| Compound | Symmetry | Case | Theory | Remark | Result | observed |
|---|---|---|---|---|---|---|
| La2O2Se | P-3m1 | Sb substituting for Se, 1 in 6 | PBEsol | - | lattice parameter a 4.047 angstrom; cell length c 7.232 angstrom; average nearest-neighbor distance at the 6-coordinate dopant site 3.208 angstrom; ΔV_atom/V_atom 1.763 % | - |
| hexagonal close-packed palladium | - | - | PBEsol | - | lattice parameter a 2.719 angstrom; cell length c 4.566 angstrom; crystal density 12.09 g/cm3; mean nearest-neighbour distance 2.719 angstrom; minimum nearest-neighbour distance 2.719 angstrom | Pd (cubic, Fm-3m): density 12.02 g/cm³ (293 K) |
| ilmenite-type lithium metaarsenate | - | substitutional Bi impurity at the As site, site fraction 1/8 | LDA | - | lattice parameter a 4.887 angstrom; cell length c 13.93 angstrom; average nearest-neighbor distance at the 6-coordinate dopant site 2.082 angstrom; ΔV_atom/V_atom 3.807 % | - |
| Al3P2As | P3m1 | substitutional Ga impurity at the Al site (next to 4 P), site fraction 1/12 | PBEsol | - | lattice parameter a 3.917 angstrom; cell length c 9.589 angstrom; average nearest-neighbor distance at the 4-coordinate dopant site 2.380 angstrom; ΔV_atom/V_atom -0.116 % | - |
| MgCd3S4 (magnesium cadmium sulfide) | P-43m | substitutional Se impurity at the S site, site fraction 1/16 | PBE | - | lattice parameter a 5.887 angstrom; average nearest-neighbor distance at the 4-coordinate dopant site 2.638 angstrom; ΔV_atom/V_atom 0.872 % | - |
| Ta2AgAl5 intermetallic | P4/mmm | - | PBEsol | - | lattice parameter a 3.884 angstrom; cell length c 8.559 angstrom | - |
| WMoC2 (tungsten molybdenum carbide) | P-6m2 | - | r2SCAN | - | lattice parameter a 2.915 angstrom; cell length c 5.663 angstrom; crystal density 12.10 g/cm3; mean nearest-neighbour distance 2.199 angstrom; minimum nearest-neighbour distance 2.199 angstrom | - |
| kesterite CZGSe | - | substitutional Mn impurity at the Cu site (site 1 of 2), 10% Mn-doped | LDA | - | lattice parameter a 5.520 angstrom; cell length c 10.97 angstrom; average nearest-neighbor distance at the 4-coordinate dopant site 2.398 angstrom; ΔV_atom/V_atom 0.940 % | - |
| LaYNb2O8 (lanthanum yttrium niobium oxide) | C2 | substitutional Mo impurity at the Nb site (site 2 of 2), site fraction 1/4 | PBEsol | - | lattice parameter a 7.105 angstrom; cell parameter along the b axis 11.15 angstrom; cell length c 5.102 angstrom; average nearest-neighbor distance at the 4-coordinate dopant site 1.868 angstrom; ΔV_atom/V_atom -0.195 % | - |
| PtSnS2Se2 | P3m1 | substitutional P impurity at the S site (next to 3 Pt), site fraction 1/8 | PBE+D3(BJ) | - | lattice parameter a 3.735 angstrom; cell length c 10.39 angstrom; average nearest-neighbor distance at the 3-coordinate dopant site 2.393 angstrom; ΔV_atom/V_atom -1.472 % | - |
| nordenskiöldine (CaB2SnO6) | - | substitutional Al impurity at the Sn site, site fraction 1/4 | PBE | - | lattice parameter a 4.881 angstrom; cell length c 16.27 angstrom; average nearest-neighbor distance at the 6-coordinate dopant site 1.957 angstrom; ΔV_atom/V_atom -2.035 % | - |
| AlB5N6 | R3 | substitutional O impurity at the N site (site 2 of 4), site fraction 1/24 | PBEsol | - | lattice parameter a 4.589 angstrom; cell length c 13.08 angstrom; average nearest-neighbor distance at the 3-coordinate dopant site 1.572 angstrom; ΔV_atom/V_atom 0.548 % | - |
| ZnMgGeO4 | Imma | - | r2SCAN | - | lattice parameter a 5.837 angstrom; cell parameter along the b axis 5.899 angstrom; cell length c 8.291 angstrom | - |
| In2Al2SSe3 | P3m1 | - | PBE+D3(BJ) | - | lattice parameter a 3.821 angstrom; cell length c 16.34 angstrom; crystal density 4.441 g/cm3; mean nearest-neighbour distance 2.525 angstrom; mean separation ⟨d⟩ between aluminum and its 4 closest neighbors 2.486 angstrom | - |
| Sr2H2ClBr | P4mm | - | PBEsol | - | lattice parameter a 4.110 angstrom; cell length c 7.053 angstrom | - |
| HfZrTi2O8 | Pm | - | PBE | - | lattice parameter a 6.238 angstrom; cell parameter along the b axis 3.896 angstrom; cell length c 9.380 angstrom | - |
| R8 silicon | - | substitutional C impurity (site 2 of 2), 3.12% C doping, -1% biaxial strain in the (0001) plane | PBEsol | - | lattice parameter a 9.275 angstrom; cell length c 5.563 angstrom; average nearest-neighbor distance at the 4-coordinate dopant site 1.986 angstrom; ΔV_atom/V_atom -1.404 % | - |
| PtPdSi2 (platinum palladium silicide) | P4mm | substitutional As impurity at the Si site (next to 4 Pd and 2 Pt), site fraction 1/16 | PBE | - | lattice parameter a 3.438 angstrom; cell length c 5.017 angstrom; average nearest-neighbor distance at the 6-coordinate dopant site 2.624 angstrom; ΔV_atom/V_atom 1.265 % | - |
| L10 CuNi | - | substitutional Pt impurity at the Ni site, 12.5% Pt-doped | LDA | - | lattice parameter a 2.464 angstrom; cell length c 3.541 angstrom; average nearest-neighbor distance at the 12-coordinate dopant site 2.518 angstrom; ΔV_atom/V_atom 3.441 % | - |
| GeSb2Se2Te2 | R3m | - | rVV10 | - | lattice parameter a 4.226 angstrom; cell length c 40.35 angstrom; crystal density 5.821 g/cm3; mean nearest-neighbour distance 2.922 angstrom; average interlayer spacing 13.45 angstrom | - |
| PdNiSi2 | Pmn21 | In substituting for Si (site 2 of 2), 1 in 16 | PBE | - | lattice parameter a 3.399 angstrom; cell parameter along the b axis 5.498 angstrom; cell length c 5.994 angstrom; average nearest-neighbor distance at the 8-coordinate dopant site 2.687 angstrom; ΔV_atom/V_atom 2.110 % | - |
| PdPtGe (palladium platinum germanide) | Pm | - | PBEsol | - | lattice parameter a 6.598 angstrom; cell parameter along the b axis 3.547 angstrom; cell length c 6.632 angstrom; crystal density 13.81 g/cm3; mean nearest-neighbour distance 2.503 angstrom; lattice angle β of the conventional cell 119.6 deg | - |
| Pb3SSeTe | P3m1 | substitutional Sb impurity at the Te site, site fraction 1/4 | PBE | - | lattice parameter a 4.401 angstrom; cell length c 10.87 angstrom; average nearest-neighbor distance at the 6-coordinate dopant site 3.168 angstrom; ΔV_atom/V_atom -1.040 % | - |
| AlB3N2P2 | Cm | - | PBE+D3(BJ) | - | lattice parameter a 12.43 angstrom; cell parameter along the b axis 3.049 angstrom; cell length c 5.231 angstrom | - |
| K2PtCl4 (potassium tetrachloroplatinate(II)) | P4/mmm | substitutional Se impurity at the Cl site, site fraction 1/16 | PBE | - | lattice parameter a 7.159 angstrom; cell length c 4.212 angstrom; average distance from the dopant site to its nearest neighbor 2.356 angstrom; ΔV_atom/V_atom 1.437 % | - |
| Cu2TlSe2 (copper thallium selenide) | I4/mmm | - | PBEsol | - | lattice parameter a 3.778 angstrom; cell length c 14.13 angstrom; crystal density 8.055 g/cm3; mean nearest-neighbour distance 2.615 angstrom; minimum nearest-neighbour distance 2.435 angstrom | a = 3.857, c = 14.041 Å (300 K, powder X-ray diffraction) |
| CoFe intermetallic | P-3m1 | +1.5% biaxial strain in the (0001) plane | PBEsol | not the ground state | lattice parameter a 2.485 angstrom; cell length c 7.680 angstrom | - |
| Sc2VN3 (scandium vanadium nitride) | P-3m1 | substitutional Cd impurity at the vanadium site, site fraction 1/4 | LDA | - | lattice parameter a 3.085 angstrom; cell length c 7.462 angstrom; average nearest-neighbor distance at the 6-coordinate dopant site 2.244 angstrom; ΔV_atom/V_atom 4.134 % | - |
| LiPd2Sn intermetallic | Fm-3m | - | r2SCAN | - | lattice parameter a 6.297 angstrom | a = 6.264 Å (Heusler L21, 300 K, powder XRD) |
| pilsenite (Bi4Te3) | - | substitutional P impurity at the Te site (6-fold site), 16.7% P-doped | PBE+D3(BJ) | - | lattice parameter a 4.325 angstrom; average nearest-neighbor distance at the 6-coordinate dopant site 2.942 angstrom; ΔV_atom/V_atom -5.151 % | - |
| Co2B | I4/mcm | C substituting for B, 25% C | PBE | - | lattice parameter a 4.910 angstrom; cell length c 4.294 angstrom; average nearest-neighbor distance at the 10-coordinate dopant site 2.106 angstrom; ΔV_atom/V_atom -0.658 % | - |
| ZrNbP (zirconium niobium phosphide) | Pnma | - | PBEsol | - | lattice parameter a 6.832 angstrom; cell parameter along the b axis 3.541 angstrom; cell length c 8.246 angstrom; crystal density 7.162 g/cm3; mean nearest-neighbour distance 2.584 angstrom; minimum nearest-neighbour distance 2.527 angstrom | a = 6.89, b = 3.573, c = 8.358 Å (Guinier X-ray powder diffraction, on the paper's own axes) |